tetragonal ZrCuSiAs (100) [P4/nmm], 9.1 Å film by DFT (r2SCAN) (remark: doubtful: it includes the strain energy of another functional's geometry) → specific surface energy 1.75 J/m²
B19′ NiTi, under -1.5% of biaxial strain in the (010) plane by DFT (PBE) → density of electronic states g(E) within roughly 0.4 eV on either side of the Fermi level 0.930 states/eV per atom
2H-tungsten disulfide, 2D sheet, 1 layer by DFT (PBE) → EA 3.75 eV; vs experimental value: WS2 (R3m): electron affinity 3.62 eV (film, 1 layer, inverse photoemission with UPS)
hexagonal ZrMoSe$_4$ [P$\bar{6}$m2], neutral Zr$_{Mo}$ center, 24-atom cell, from the pure elements by r2SCAN+rVV10 → defect formation energy -1.70 eV
Bi2S2Se, sheet by DFT (PBEsol) (remark: doubtful) → EA 5.05 eV
hexagonal HfMnGe (10$\bar{1}$0) [P$\bar{6}$2m], 17.0 Å film by DFT (PBEsol) → ⟨d$_{NN}$⟩ 2.542 angstrom, extent of the slab's atomic coordinates along the surface normal 15.51 angstrom, shortest interatomic distance 2.396 angstrom
triclinic Mo$_3$WO$_{12}$ [P1] by DFT (PBEsol) (remark: doubtful) → formation energy per atom -2.04 eV atom⁻¹
hexagonal Mg$_3$SeTe$_2$ [P6$_3$mc], Ga$_{Mg}$ center (next to 1 Se and 3 Te), 1 in 18 by revPBE (remark: doubtful) → net spin magnetization integrated over the cell 0.333 μB, highest spin magnetic moment among all atomic sites 0.069 μB
tetragonal WGeSi [I4mm] by DFT (PBEsol) → bulk elastic modulus 212 GPa
In5P3As2 [Cm], (010) surface, 8.6 Å film by PBE+D3(BJ) → EA 3.81 eV
orthorhombic CsCNS (100) [Pnma], 8.2 Å film by DFT (r2SCAN) → ⟨d$_{NN}$⟩ 1.793 angstrom, extent of the slab's atomic coordinates along the surface normal 7.563 angstrom, shortest interatomic distance 1.179 angstrom
orthorhombic zirconium titanate (010) [P2$_1$2$_1$2], 12.8 Å film by HSE03 → EA 3.51 eV
trigonal ditungsten carbide [P$\bar{3}$1m] by rSCAN → density of electronic states g(E) within roughly 0.4 eV on either side of the Fermi level 0.539 states/eV per atom
akimotoite (magnesium metasilicate), (11$\bar{2}$0) facet, 7.1 Å film by PBE+D3 → ionisation energy 6.64 eV
CoNiSi$_2$, slab cut parallel to the (110) plane, about 9 Å thick ({110} on the underlying tetragonal axes), with Fe for the outermost Co by DFT (PBE) → ⟨d$_{NN}$⟩ 2.326 angstrom, thickness between the outermost atoms 6.718 angstrom, distance from a substituted site to the nearest host atom in the film 2.291 angstrom
LiCu3 [I4/mmm] by PBEsol+D3(BJ) (remark: doubtful: it includes the strain energy of another functional's geometry) → formation energy per atom 0.02 eV atom⁻¹
TiPtSi [F-43m] by HSEsol → calculated bandgap 1.67 eV
monoclinic Ta$_2$Nb$_4$C$_3$ [Cm], neutral V$_{Nb}$ center (site 4 of 4), 27-atom cell, from the pure elements by DFT (r2SCAN) (remark: doubtful: it includes the strain energy of another functional's geometry) → defect formation energy 4.84 eV
orthorhombic Ti$_2$IrNiSi$_2$ [Pmn2$_1$] by DFT (r2SCAN) → cell length a 3.735 angstrom, b 6.219 angstrom, lattice constant c 7.130 angstrom, crystallographic density D$_x$ 8.078 g/cm^3, ⟨d$_{NN}$⟩ 2.434 angstrom, shortest interatomic distance 2.346 angstrom
orthorhombic TaNb$_4$VN$_6$ [Amm2] by DFT (r2SCAN) → average bond length from V to its 6 closest atoms 2.158 angstrom
trigonal ZnHgSSe (11$\bar{2}$0) [P3m1], 4.1 Å film by hybrid DFT (HSE06) → EA 3.63 eV
rhombohedral BiSbSTe$_2$ [R3m], 2D sheet, 2 layers by PBEsol+D3(BJ) (remark: doubtful) → EA 4.42 eV
niningerite (magnesium sulfide), As$_{S}$ center, 12.5% As by DFT (r2SCAN) → net spin magnetization integrated over the cell 0.912 μB, highest spin magnetic moment among all atomic sites 0.329 μB
cubic Cs$_2$MnHgF$_6$ [Fm$\bar{3}$m] by PBEsol+U → highest spin magnetic moment among all atomic sites 3.201 μB